PET-OMat-S (machine-learned potential) predicts that orthorhombic yttrium manganese tin silicide (Y2Mn4SnSi3) (#38) has a cell volume per atom of 16.9 Å³ per atom. TPSS predicts that monoclinic Al4N3P (#6) (+1.5% equibiaxial strain in (001)) has a cell volume per atom of 12.9 Å³ per atom. HSE06 predicts that trigonal hafnium titanium tin oxide (HfTiSnO6) (#149) has a cell volume per atom of 11.4 Å³ per atom. PBEsol predicts that TlSbF4 (C2) (remark: doubtful: it relaxed to a cell whose proportions differ from the given one's by over 8%) has a cell volume per atom of 19.5 Å³ per atom. Experiment gives TlSbF4 (P21/c) a volume of 18.04 Å³/atom (diffraction).